tetragonal ordered Ge₀.₂₅Si₀.₇₅ [P4̄m2], +3% (100) biaxial strain; Tersoff (force field); E_strained − E_unstrained: 21.25 meV per atom; avg. in-plane stress (+ = tension): 5.261 GPa
Pd2InAl3 [Fmm2]; PET-OMat-S (machine-learned potential); formation energy per atom: -0.46 eV per atom
orthorhombic TiMo [Cmmm]; LDA; compression modulus: 205 GPa
hexagonal ordered Sn₀.₅Ge₀.₅ [P6₃mc]; PBEsol; polycrystalline shear wave velocity: 2.382 km/s; elastic-constant Debye temperature TD: 257.8 K
hexagonal MoTiN₂ [P6̄m2]; PET-MAD-S 1.6 (machine-learned potential); Voigt–Reuss–Hill shear modulus: 172.2 GPa; isotropic Young's modulus in the Voigt–Reuss–Hill (VRH) scheme: 416.4 GPa; elastic constant C11: 471.6 GPa; elastic constant C12: 158.0 GPa; elastic constant C13: 95.13 GPa; elastic constant C33: 508.3 GPa
CdS [P3m1], +3% biaxial strain in the (0001) plane; PBEsol; electron effective mass: 0.11 m0 [observed: unstrained CdS (wurtzite, P63mc): electron mass = 0.21 m_e (300 K)]
tetragonal W₂Si₃C₅ [I4̄m2]; PBEsol; volume: 11.4 Å³ per atom
K5Sr2Bi3 [I4/mmm]; PET-OMat-S (machine-learned potential); volume: 45.4 Å³ per atom
monoclinic CoPt₂NiSi₄ [Pm]; MACE-MPA-0 (machine-learned potential); compression modulus: 176 GPa
trigonal Cd₂MgSe₃ [P3m1], under uniaxial strain of +3% in the [11̄00] direction; PBEsol; hole effective mass (harmonic mean over directions): 0.229 m0; E_strained − E_unstrained: 3.313 meV per atom; uniaxial stress (+ tensile, − compressive): 1.383 GPa
orthorhombic Pd₂Au₂In₃Sn [Amm2]; LAK; calculated bandgap energy: 0.00 eV
monoclinic Sc₃In₃AlN₇ [Cm], +2% (001) biaxial strain; MACE-MPA-0 (machine-learned potential); E_strained − E_unstrained: 11.16 meV per atom; avg. in-plane stress (+ = tension): 7.358 GPa
orthorhombic ordered Ta₀.₅Nb₀.₅N [Imm2]; rVV10; electron effective mass: 0.50 m0
rhombohedral SnHg₄SeTe₄ [R3m]; MACE-MPA-0 (machine-learned potential) (remark: doubtful: it includes the strain energy of another functional's geometry); formation energy per atom: -0.11 eV per atom
fcc Ca, at 2 GPa; r2SCAN; near-Fermi-level density of states (DOS, window half-width ≈ 0.2 eV): 1.100 states/eV per atom
tetragonal Pb₄SnSe₅ [I4/mmm]; PBE; volume: 29.6 Å³ per atom
cubic Nb₃Mo [Fm3̄m]; r2SCAN; calculated bandgap energy: 0.00 eV
9R Li [R3̄m]; PET-MAD-S 1.6 (machine-learned potential); compression modulus: 13 GPa [observed: Li (Im-3m): bulk modulus = 11.9 GPa (298 K, from elastic constants measured by EBSD-coupled nanoindentation)]
rhombohedral LiBiCl₆ [R3̄]; PBEsol; volume: 24.5 Å³ per atom
orthorhombic PtSn₄ [Ccce], biaxially strained by +1.5% in the (001) plane, cell otherwise fixed; r2SCAN; mean NN distance: 2.823 angstrom; shortest Pt–X distance (X in the first shell): 2.823 angstrom; distance from platinum to the furthest atom in its first coordination sphere: 2.834 angstrom
orthorhombic ordered LiCl₀.₇₅Br₀.₂₅ [Cmmm], uniaxially strained by -3% along [100], zero transverse strain; HSE06@PBE; calculated Eg^dir: 6.803 eV
monoclinic Pb₆OTe₅ [C2/m]; HSE06@PBE; calculated Eg^dir: 0.968 eV
rhombohedral KAsF₆; r2SCAN; Voigt–Reuss–Hill shear modulus: 12.48 GPa; isotropic Young's modulus in the Voigt–Reuss–Hill (VRH) scheme: 31.65 GPa; elastic constant C11: 44.37 GPa; elastic constant C12: 14.53 GPa; elastic constant C13: 9.57 GPa
monoclinic ordered Na₀.₅Li₀.₅C [C2/c], -1.5% (001) biaxial strain; PBE; volume: 14.8 Å³ per atom